Task: estimate the DFT-LDA result for an isolated sheet of WSSe (Cm) (2-layer).
Answer: calculated band gap 1.10 eV
In experiments on WSSe (P3m1), the optical gap is 1.89 eV (film, 1 layer, 4 K, reflectance contrast and photoluminescence).

Q: What does PBE+D3(BJ) give for a sheet of BiSb3Se3Te3 (Cm) (2 layers)?
A: The electron affinity is 4.75 eV.

Q: What does DFT (PBEsol) give for C incorporated on the N sublattice ($\mathrm{C_{N}}$) (next to 2 Al and 2 Ga) in GaAl$_{4}$N$_{5}$ (Imm2) (20% C substitution)?
A: The lattice constant a is 3.078 Å, the lattice constant b is 15.80 Å, the lattice constant c is 4.507 Å, the mean distance from the doped site to its 4 nearest neighbours is 1.997 Å and the change in volume per atom is 2.837 %.

Task: estimate the r2SCAN meta-GGA result for a (110) slab of NaLaO$_{2}$ (with a thickness of about 8 Å).
Answer: ionization energy 3.48 eV

Q: What does DFT (PBE) give for Mg substituting for Li (site 1 of 2) in Li2AgF4 (C2/c) (25% Mg)?
A: The lattice constant a is 11.58 Å, the lattice constant b is 6.028 Å, the lattice constant c is 5.129 Å, the mean distance from the doped site to its 6 nearest neighbours is 2.003 Å and the change in volume per atom is 5.091 %.

Task: estimate the r2SCAN meta-GGA result for KAsF$_{6}$ (R$\bar{3}$).
Answer: calculated band gap 6.35 eV

Task: estimate the rSCAN result for ZrAsBr (P3m1).
Answer: calculated band gap 1.57 eV

Task: estimate the SCAN result for Cd$_{4}$SeS$_{3}$ (P$\bar{4}$3m).
Answer: energy of mixing from CdS and CdSe in the F-43m structure 3.101 meV/atom

Q: What does HSE06@PBE give for the (110) surface of BN (F-43m) (11.5 Å film)?
A: The electron affinity is 3.64 eV.
As measured, BN (cubic, F-43m) has an electron affinity of -0.3 eV.

Q: What does DFT-LDA give for the (0001) surface of ecandrewsite (ZnTiO$_{3}$) (18.8 Å thick film)?
A: The calculated band gap is 3.02 eV.
In experiments on bulk ZnTiO3 (R-3), the band gap is 3.06 eV.

Q: What does DFT-LDA give for a neutral vacant Pt site ($\mathrm{Vac_{Pt}}$) in PtInAl (F$\bar{4}$3m) (supercell size: 24 atoms) (remark: doubtful)?
A: The density of states within about 0.4 eV of the Fermi level is 0.427 states/eV per atom.

Q: What does DFT-LDA give for In5GaN3As3 (P31m)?
A: The density of states within about 0.4 eV of the Fermi level is 0.219 states/eV per atom, the shear modulus (Hill average) is 26.36 GPa, the Young's modulus (Hill average) is 71.50 GPa, the elastic constant C11 is 110.9 GPa, the elastic constant C12 is 64.46 GPa and the elastic constant C13 is 59.34 GPa.

Task: estimate the DFT (PBE) result for a neutral native Al interstitial ($\mathrm{Al_{i}}$) in AlGaF$_{6}$ (P4/mmm) (supercell size: 32 atoms).
Answer: calculated widest gap near the Fermi level 3.422 eV and calculated gap between filled and empty levels 0.000 eV

Q: What does MACE-MPA-0+D3(BJ) (machine-learned potential) give for a sheet of Sc2Sb2SeTe5 (Cm) (1 layer)?
A: The cleavage energy is 0.49 J/m2.

Q: What does rSCAN give for N incorporated on the O sublattice ($\mathrm{N_{O}}$) (site 3 of 5) in Ba$_{2}$SrTi$_{3}$O$_{9}$ (Amm2) (11.1% N substitution)?
A: The calculated gap between filled and empty levels is 0.764 eV.

Task: estimate the optB88-vdW result for Sb incorporated on the Sn sublattice ($\mathrm{Sb_{Sn}}$) in tetragonal SnO (25% Sb substitution).
Answer: density of states within about 0.4 eV of the Fermi level 0.201 states/eV per atom

Task: estimate the PBE+D3(BJ) result for In3Se2S (Cm).
Answer: mean electron mass 0.09 m_e

Q: What does HSE06@PBE give for a neutral vacant S site ($\mathrm{Vac_{S}}$) in MgZn$_{3}$S$_{2}$Se$_{2}$ (Amm2) (supercell size: 32 atoms)?
A: The calculated widest gap near the Fermi level is 2.562 eV and the calculated gap between filled and empty levels is 2.562 eV.

Q: What does DFT (PBE) give for a neutral vacant C site ($\mathrm{Vac_{C}}$) in TiMoC (P3m1) (supercell size: 27 atoms)?
A: The density of states within about 0.4 eV of the Fermi level is 0.688 states/eV per atom.

Q: What does DFT (PBE) give for the (10-10) surface of CoNi2Al3 (P-3m1) (17.5 Å film) (remark: doubtful: it includes the strain energy of another functional's geometry)?
A: The surface energy is 2.13 J/m2.

Task: estimate the DFT (PBE) result for P incorporated on the As sublattice ($\mathrm{P_{As}}$) in Hf$_{3}$As$_{2}$S$_{3}$ (P$\bar{6}$2m) (1 out of 6).
Answer: density of states within about 0.4 eV of the Fermi level 0.176 states/eV per atom

Q: What does r²SCAN+D4 give for a neutral vacant Na site ($\mathrm{Vac_{Na}}$) (site 4 of 4) in Na$_{4}$Mg$_{4}$Sb$_{3}$P (Cm) (supercell size: 48 atoms)?
A: The calculated widest gap near the Fermi level is 1.020 eV and the calculated gap between filled and empty levels is 0.000 eV.

Q: What does DFT (PBEsol) give for a neutral vacant O site ($\mathrm{Vac_{O}}$) (site 1 of 3) in CaSO$_{4}$ (Pmn2$_{1}$) (supercell size: 24 atoms)?
A: The mean outward shift of the defect site's first shell of neighbours is -0.187 Å and the largest shift of a host atom is 0.310 Å.

Task: estimate the r2SCAN meta-GGA result for the (100) surface of GaAl2Sb2As (Imm2) (6.4 Å film).
Answer: surface energy 0.68 J/m2

Task: estimate the PW91 result for Pd$_{3}$Sb$_{2}$Se$_{2}$ (C2/m).
Answer: density of states within about 0.4 eV of the Fermi level 0.342 states/eV per atom

Task: estimate the HSE06 hybrid DFT result for a sheet of Si2AsP (remark: doubtful).
Answer: ionization energy 6.08 eV

Q: What does PET-OMat-S (machine-learned potential) give for Ga$_{3}$AlP$_{2}$As$_{2}$(11$\bar{2}$0) surface (R3m) (5.9 Å thick film)?
A: The surface energy is 0.71 J/m2.

Task: estimate the PBE+D3(BJ) result for an isolated sheet of In$_{2}$TeSe (Cm) (2-layer).
Answer: mean distance to the nearest neighbour 2.720 Å, height between the outermost atoms 14.37 Å and mean spacing of the layers 8.587 Å

Task: estimate the MACE-MPA-0 (machine-learned potential) result for Heusler TiFe$_{2}$Sn (Fm$\bar{3}$m).
Answer: energy of formation -0.25 eV/atom

Task: estimate the PBE+D3(BJ) result for an isolated sheet of CdTeMoO$_{6}$ (P$\bar{4}$2$_{1}$m) (2-layer).
Answer: electron affinity 4.93 eV

Task: estimate the r2SCAN meta-GGA result for the (001) surface of Ni3Sn2Bi2 (C2/m) (15.7 Å film).
Answer: density of states within about 0.2 eV of the Fermi level 0.469 states/eV per atom

Q: What does DFT-LDA give for Sr$_{2}$ScNbO$_{6}$ (P4/mmm)?
A: The calculated band gap is 0.68 eV.